triclinic ordered Ba1.5Sr0.5N2Cl [P1] was studied in r2SCAN+D3(BJ)-ATM, where its density of electronic states g(E) within roughly 0.4 eV on either side of the Fermi level equals 0.391 states/eV per atom and its mixing energy relative to Sr2N2Cl and Ba2N2Cl in the C2/c structure equals 7.549 meV atom⁻¹.
orthorhombic ordered WSi0.75Ge1.25 [Imm2] was studied in r2SCAN+SOC, where its density of electronic states g(E) within roughly 0.4 eV on either side of the Fermi level equals 0.175 states/eV per atom.
hexagonal AlMo2NbC2 [P63/mmc] was studied in r²SCAN, where its density of electronic states g(E) within roughly 0.4 eV on either side of the Fermi level equals 0.504 states/eV per atom.
ZrMoS4 [Pmmn] (+3.6% uniaxial strain along [100]) was studied in r2SCAN+D3(BJ), where its density of electronic states g(E) within roughly 0.4 eV on either side of the Fermi level equals 0.563 states/eV per atom, its strain energy per atom equals 11.36 meV atom⁻¹ and its σ (uniaxial, tension positive) equals 4.683 GPa.
Sr2ZnCd3Ge2Si2 [C2] was studied in r2SCAN+SOC, where its density of electronic states g(E) within roughly 0.4 eV on either side of the Fermi level equals 0.229 states/eV per atom.
Within GGA-PBEsol, monoclinic W3Ta5N8 [C2/m] is found to have a density of electronic states g(E) within roughly 0.4 eV on either side of the Fermi level of 0.355 states/eV per atom, a G_VRH of 203.8 GPa, a Young's modulus (Voigt–Reuss–Hill average) of 517.5 GPa, a highest Γ-point phonon frequency of the simulation cell of 619.6 cm-1, a mixing energy relative to WN and TaN in the P63mc structure of -18.24 meV atom⁻¹ and a VRH Poisson's ratio of 0.270.
Within BEEF-vdW, monoclinic PbSnNb10 [C2/m] (uniaxial [100] strain of -2.25%, laterally clamped) is found to have a density of electronic states g(E) within roughly 0.4 eV on either side of the Fermi level of 0.859 states/eV per atom, a strain energy per atom of 7.438 meV atom⁻¹ and a σ (uniaxial, tension positive) of -5.232 GPa.
Within GGA-PBEsol, trigonal MoTi5N6 [P-3m1] is found to have a density of electronic states g(E) within roughly 0.4 eV on either side of the Fermi level of 0.464 states/eV per atom, a G_VRH of 186.4 GPa, a Young's modulus (Voigt–Reuss–Hill average) of 466.1 GPa, an elastic stiffness coefficient c11 of 547.8 GPa, an elastic stiffness coefficient c12 of 164.8 GPa and an elastic stiffness coefficient c13 of 216.2 GPa.
Within HSE03, monoclinic ordered La3Tl2Al0.5Ga0.5 [C2/m] is found to have a density of electronic states g(E) within roughly 0.4 eV on either side of the Fermi level of 0.594 states/eV per atom and a mixing energy relative to La3Tl2Ga and La3Tl2Al in the P-3m1 structure of -0.318 meV atom⁻¹.
HfZrTi2Ta4Ge4 [Amm2] (at 4 GPa) was studied in r2SCAN+SOC, where its density of electronic states g(E) within roughly 0.4 eV on either side of the Fermi level equals 0.505 states/eV per atom.
Within r2SCAN+rVV10, rhombohedral VTi3O6 [R3] is found to have a density of electronic states g(E) within roughly 0.4 eV on either side of the Fermi level of 0.374 states/eV per atom, a spin polarisation of the electronic states near the Fermi level of -54.45 %, a largest atomic spin magnetic moment of 1.902 Bohr magnetons and a mixing energy relative to V2O3 and Ti2O3 in the R-3c structure of -41.71 meV atom⁻¹.
Within r²SCAN, monoclinic ZnPdRhCa2 [Cm] is found to have a density of electronic states g(E) within roughly 0.4 eV on either side of the Fermi level of 0.372 states/eV per atom.
Within GGA-PBEsol, cubic ZnMn3C [Pm-3m] (remark: doubtful: two programs disagree under PBEsol) is found to have a density of electronic states g(E) within roughly 0.4 eV on either side of the Fermi level of 0.919 states/eV per atom.
Within GGA-PBEsol, orthorhombic AlRhRuTi [Imm2] is found to have a density of electronic states g(E) within roughly 0.4 eV on either side of the Fermi level of 0.151 states/eV per atom.
orthorhombic Pd2TiMg [Immm] was studied in GGA-PBEsol, where its density of electronic states g(E) within roughly 0.4 eV on either side of the Fermi level equals 0.850 states/eV per atom and its highest Γ-point phonon frequency of the simulation cell equals 303.2 cm-1.
Within HSE, tetragonal MnMgGe [P4/nmm] is found to have a density of electronic states g(E) within roughly 0.4 eV on either side of the Fermi level of 0.268 states/eV per atom, a spin polarisation of the electronic states near the Fermi level of -17.86 %, a highest Γ-point phonon frequency of the simulation cell of 252.2 cm-1 and a largest atomic spin magnetic moment of 4.275 Bohr magnetons. In experiments on MnMgGe (P4/nmm), the ordered moment is 2.9 μB (powder, for Mn, 2 K, neutron diffraction).
monoclinic SnMn3Sc2 [C2/m] was studied in GGA-PBEsol, where its density of electronic states g(E) within roughly 0.4 eV on either side of the Fermi level equals 1.223 states/eV per atom, its spin polarisation of the electronic states near the Fermi level equals -63.49 %, its highest Γ-point phonon frequency of the simulation cell equals 263.1 cm-1 and its largest atomic spin magnetic moment equals 1.974 Bohr magnetons.
tetragonal Ga4Ta4Sc3Hf [I4mm] ([100] axis strained uniaxially by -4.5%) was studied in r2SCAN+D3(BJ)-ATM, where its density of electronic states g(E) within roughly 0.4 eV on either side of the Fermi level equals 0.676 states/eV per atom and its σ (uniaxial, tension positive) equals -13.44 GPa.
orthorhombic ordered In1.5Ga1.5AsBi2 [Pmm2] was studied in EV93, where its density of electronic states g(E) within roughly 0.4 eV on either side of the Fermi level equals 0.094 states/eV per atom.
Within DFT-LDA, trigonal Co9TiTa2 [P-3m1] ((0001) biaxial strain, ε = -1.5%) is found to have a density of electronic states g(E) within roughly 0.4 eV on either side of the Fermi level of 1.211 states/eV per atom.
Within r²SCAN, orthorhombic In3VNb2Hf6 [Cmmm] is found to have a density of electronic states g(E) within roughly 0.4 eV on either side of the Fermi level of 0.727 states/eV per atom and a spin polarisation of the electronic states near the Fermi level of -4.89 %.
Co2NiSi3P6 [C2] (+2.4% biaxial strain in the (010) plane) was studied in GGA-PBEsol, where its density of electronic states g(E) within roughly 0.4 eV on either side of the Fermi level equals 0.486 states/eV per atom, its strain energy per atom equals 8.023 meV atom⁻¹ and its mean biaxial stress (tension positive) equals 3.388 GPa.
monoclinic Al4Au4Sc2YLa [C2/m] (lattice parameters set to LaYSc2Au4Ga4 values) was studied in GGA-PBEsol, where its density of electronic states g(E) within roughly 0.4 eV on either side of the Fermi level equals 0.588 states/eV per atom.
Within SOGGA11, orthorhombic ordered Sn0.4Si0.6 [Imm2] is found to have a density of electronic states g(E) within roughly 0.4 eV on either side of the Fermi level of 0.201 states/eV per atom.
Within DFT-LDA, trigonal TiWSe3Te [P3m1] ((0001) biaxial strain, ε = -4.5%) is found to have a density of electronic states g(E) within roughly 0.4 eV on either side of the Fermi level of 0.456 states/eV per atom.
tetragonal Pd4VTa3 [I4mm] was studied in GGA-PBEsol, where its density of electronic states g(E) within roughly 0.4 eV on either side of the Fermi level equals 0.767 states/eV per atom, its G_VRH equals 51.40 GPa, its Young's modulus (Voigt–Reuss–Hill average) equals 143.1 GPa, its highest Γ-point phonon frequency of the simulation cell equals 231.0 cm-1, its mixing energy relative to TaPd and VPd in the P4/nmm structure equals 18.62 meV atom⁻¹ and its VRH Poisson's ratio equals 0.392.
monoclinic Pd3TiSc2 [P2/m] was studied in optB86b-vdW, where its density of electronic states g(E) within roughly 0.4 eV on either side of the Fermi level equals 0.985 states/eV per atom.
monoclinic Ag3CuNi [Cm] was studied in GGA-PBEsol, where its density of electronic states g(E) within roughly 0.4 eV on either side of the Fermi level equals 0.572 states/eV per atom, its G_VRH equals 35.08 GPa, its Young's modulus (Voigt–Reuss–Hill average) equals 97.29 GPa, its highest Γ-point phonon frequency of the simulation cell equals 205.3 cm-1, its mixing energy relative to NiCu4 and NiAg4 in the I4/m structure equals 54.11 meV atom⁻¹ and its VRH Poisson's ratio equals 0.387.
Within r2SCAN+SOC, Sr2AgAu3Al6 [P-6m2] is found to have a density of electronic states g(E) within roughly 0.4 eV on either side of the Fermi level of 0.305 states/eV per atom.
hexagonal Mo2VWS8 [P-6m2] was studied in r2SCAN+D3(BJ), where its density of electronic states g(E) within roughly 0.4 eV on either side of the Fermi level equals 0.099 states/eV per atom, its spin polarisation of the electronic states near the Fermi level equals -49.71 % and its largest atomic spin magnetic moment equals 0.946 Bohr magnetons.
monoclinic Ni2MnCa2 [C2/m] was studied in HSE, where its density of electronic states g(E) within roughly 0.4 eV on either side of the Fermi level equals 0.372 states/eV per atom and its largest atomic spin magnetic moment equals 4.361 Bohr magnetons.
orthorhombic ordered Zr0.5Ti2.5O [Imm2] was studied in GGA-PBEsol (remark: doubtful: the cells may differ in a second way, such as a distortion that only some of them made, so their differences needn't come from the stated change), where its density of electronic states g(E) within roughly 0.4 eV on either side of the Fermi level equals 0.603 states/eV per atom, its G_VRH equals 88.45 GPa, its Young's modulus (Voigt–Reuss–Hill average) equals 223.8 GPa and its highest Γ-point phonon frequency of the simulation cell equals 617.4 cm-1.